DFT results

* vanadia(010) slab in Pmmn, 17.4 Å thick film: LDA IP 6.53 eV
* sinoite (disilicon dinitride oxide), (010)-oriented surface, 8.3 Å thick film: HSE06 IP 7.48 eV
* Y2ScGaN4 in R3m, (11-20) surface, 8.2 Å film: PBE IP 3.11 eV
* ordered In0.5Ga0.5Se in Pm, two-dimensional crystal, 2 monolayers: r²SCAN+D4 IP 5.81 eV
* ordered Mg0.5Zn0.5Se(11-20) slab in R3m, 8.3 Å thick film: LAK IP 6.38 eV
* MoTe4Br in P-1, two-dimensional crystal, 1-layer-thick film: HSE06@PBE IP 5.39 eV
* K2O in P-3, (0001) surface, 18.1 Å film: PBE IP 1.81 eV
* Bi3SbSeSTe4, two-dimensional crystal: r²SCAN+rVV10 (remark: doubtful) IP 5.43 eV
* Sr3CrN3(0001) slab in P6_3/m, 10.5 Å thick film: PBE (remark: doubtful) IP 2.50 eV
* BiInSb4Te9 in Cm, two-dimensional crystal, 2 monolayers: PBE+D3(BJ) (remark: doubtful) IP 4.87 eV
* β-TaNO in P21/c, (001) surface, 10.3 Å film: PBE0@PBE IP 8.06 eV
* stannous oxide in Pmn2_1, two-dimensional crystal, 1-layer-thick film: optB88-vdW IP 5.51 eV; vs measured: SnO (P4/nmm): ionisation energy 4.65 eV (film, p-type, measured in air, photoelectron spectroscopy in air)
* ordered GaTe0.5Se0.5 in P-3m1, two-dimensional crystal, 3 monolayers: rev-vdW-DF2 (remark: doubtful) IP 5.07 eV
* GeSi2N4(010) slab in P2_1/m, 7.4 Å thick film: PBE IP 5.82 eV
* SnSSe, two-dimensional crystal: PBE (remark: doubtful) IP 6.42 eV
* wolframite-type scandium niobate(001) slab, 5.1 Å thick film: r2SCAN IP 7.11 eV
* theta-aluminium oxide(001) slab, 10.9 Å thick film: PBE IP 6.79 eV
* α-Sn in Fd-3m, (110) surface, 9.4 Å film, hydrogen-capped: PBEsol+D3(BJ) IP 4.60 eV
* ordered Sc0.5Al0.5N(110) slab in P4/mmm, 4.3 Å thick film: PBE IP 3.53 eV
* gallium(III) phosphide, (110) thin film, ca. 10 Å thick, outermost phosphorus exchanged for arsenic: PBEsol IP 5.01 eV
* ordered Ga0.8Al0.2As(100) slab in I-4, 9.0 Å thick film: PBEsol IP 4.88 eV
* ordered W0.5Mo0.5Se2 in Pmmn, two-dimensional crystal, 1-layer-thick film: LDA IP 5.50 eV
* InAlZnO4(11-20) slab in R3m, 4.9 Å thick film: PBE+D3 IP 5.76 eV
* dicopper oxide(111) slab in Pn-3m, 12.1 Å thick film: HSEsol IP 5.70 eV; vs measured: ionisation energy 5.78 eV ((111) face, 90 K, 6 eV laser photoemission)
* ordered Sc0.8Al0.2N(110) slab in C2/m, 8.8 Å thick film: WC IP 3.24 eV
* hexagonal diamond silicon(11-20) slab, 3.8 Å film with H-terminated surfaces: PBE IP 5.65 eV
* β-silicon nitride(0001) slab, 7.3 Å thick film: SCAN IP 6.04 eV
* 2H-WSSe in P6_3mc, two-dimensional crystal, 1-layer-thick film: PBE+D3(BJ) (remark: doubtful) IP 5.03 eV
* Si3GeSn2 in P3m1, (11-20) surface, 8.3 Å film, hydrogen-capped: PBE+D3 IP 4.64 eV
* TiSi3C4(11-20) slab in P3m1, 6.3 Å thick film: PBE IP 4.88 eV
* indium monosulfide in C2/m, two-dimensional crystal, 2 monolayers: PBEsol+D3(BJ) IP 5.84 eV
* anhydrite (calcium sulphate) in Cmcm, (100)-oriented surface, 7.0 Å thick film: PBE0@PBE IP 9.17 eV